Computed values

Formula; Symmetry; System; Functional; Remark; Result; experiment
Si11C; No. 8; -; revPBE; -; DOS near E_F (about ±0.4 eV) 0.069 states/eV per atom; -
W2Cd5ZnN8; No. 1; -; PET-OMat-S (machine-learned potential); -; formation energy per atom -0.06 eV atom⁻¹; -
GdCo5; P6/mmm; -; PBEsol; not the ground state; V/N 13.2 Å^3/atom; volume 14.12 Å³/atom (diffraction)
SnSSe; No. 156; nanosheet, N = 2 layers; PET-MAD-S 1.6+D3(BJ) (machine-learned potential); -; cleavage energy E_cl 0.32 J/m^2; -